chalcopyrite CuAlSe2 [I-42d] / hybrid DFT (HSE06) / assured Nv*K* for electrons (HSE06): 0.9 / assured electron density-of-states effective mass (HSE06): 0.16 m_e / minimum vertical separation between the two lowest conduction bands near the CBM (HSE06, up to 5 eV): 0.40 eV / HSE06 max(⟨me*⟩, ⟨mh*⟩): 0.77 m_e
KGa3SnP4 [P3m1], (01-13) surface / r2SCAN+rVV10 (remark: may be polar) / surface energy γ: 0.98 J/m^2
TaMn2 [P63/mmc, No. 194] / DFT (r2SCAN) / atomic volume: 14.2 Å^3/atom [observed: volume 13.26 Å³/atom (diffraction)]
(021) Rb2TeS2 surface [Cmc21, No. 36] / r2SCAN+rVV10 / surface energy γ: 0.32 J/m^2
(111) ScRh2In surface [Fm-3m, No. 225] / DFT (r2SCAN) / surface energy γ: 2.00 J/m^2
HgGe2O5 [Pbam, No. 55], wavelength: 355, thickness: 2000, diameter: 80, bias: 5, gap: HSE06, bands: semilocal, hole mobility: 12.3 / AMSET (on r2SCAN's bands) (remark: with an input set by hand) / electron mobility in the photodiode: 239.6 cm²/Vs
K4Pr2Se2S5 [P2, No. 3], gap: HSE06, wavelength: 589, thickness: 500 / r2SCAN with independent particles and HSE06's gap, at long wavelengths / independent-particle refractive index in the long-wavelength limit: 2.18 / independent-particle birefringence Δn in the long-wavelength limit: 0.406
ZnAl2SnAs4 [I-4] / DFT (r2SCAN) / net spin moment: 0.00 μ_B/atom